Simulation summary

La6MnZnN2 [I4/mmm], -2.4% biaxial strain in the (110) plane; DFT (PBEsol); density of electronic states g(E) within roughly 0.2 eV on either side of the Fermi level: 0.937 states/eV per atom; spin polarization ratio near the Fermi energy: -7.19 %; largest local magnetic moment (spin contribution): 3.630 Bohr magnetons; strain energy per atom: 8.673 meV per atom; average in-plane stress (σ_xx + σ_yy)/2 (tensile > 0): -2.634 GPa
ZrSnSe4 [P2/m]; SOGGA (remark: doubtful: it includes the strain energy of another functional's geometry); formation energy per atom: -0.77 eV atom⁻¹
Pb5Te3SSe [Cm]; HSE06 hybrid DFT (remark: without LO-TO splitting); highest-frequency Γ mode without LO–TO splitting: 172 cm-1
FeGa [Cmcm]; vdW-DF2 (remark: not the ground state); formation energy per atom: 0.16 eV atom⁻¹
H2HgF4 [C2/m], pressurized to 6 GPa; optB88-vdW; atomic volume: 10.0 Å3/atom
1T-VS2 [P-3m1], +3.38% shear strain between [11-20] and [0001]; rVV10 (remark: without LO-TO splitting); highest-frequency Γ mode without LO–TO splitting: 397 cm-1; vs lab value: unstrained VS2 (P-3m1): highest zone-centre phonon 390 cm⁻¹ (powder, 5 K, far-infrared absorption in a CsI pellet)
Mg2CdZnO4 [I-42m], +2.4% equibiaxial strain in (001), other strain components zero; r2SCAN+D3(BJ); strain energy per atom: 11.85 meV per atom; average in-plane stress (σ_xx + σ_yy)/2 (tensile > 0): 5.949 GPa
Ca2MgNBi [P4/mmm]; r2SCAN meta-GGA; density: 5.122 g/cc; average distance from each atom to its closest neighbor: 2.517 angstrom; lattice parameter a: 4.935 angstrom; lattice constant c: 4.360 angstrom; average Bi-site bond length (12 nearest neighbors): 3.358 angstrom
LuRu [Pm-3m]; r2SCAN meta-GGA; room-temperature resistivity: 7.1 μΩ·cm
ZrTaSeTe3 [P3m1]; rev-vdW-DF2; density of electronic states g(E) within roughly 0.2 eV on either side of the Fermi level: 0.530 states/eV per atom
NbP4 [C2/c]; DFT (PBEsol); density of electronic states g(E) within roughly 0.2 eV on either side of the Fermi level: 0.417 states/eV per atom; isotropic shear modulus μ (Hill approximation): 60.10 GPa; Young's modulus (Voigt–Reuss–Hill average): 156.1 GPa; ν (Hill average): 0.298; polycrystalline longitudinal elastic wave velocity v_l: 7.027 km s⁻¹; S-wave velocity of the polycrystalline material: 3.766 km s⁻¹
CrB-type NbB [Cmcm], +4.5% shear strain between [001] and [010]; r2SCAN+SOC; density of electronic states g(E) within roughly 0.2 eV on either side of the Fermi level: 0.228 states/eV per atom; average Fermi velocity: 6.054 10⁵ m/s; strain energy per atom: 14.43 meV per atom; shear stress: 8.950 GPa